Crystal & Space group & Theory & Volume [Å³/atom] & experiment \\
\hline
CsGeB$_3$O$_7$ & Pna2$_1$ & r2SCAN & 14 & volume 13.69 Å³/atom (293 K, diffraction) \\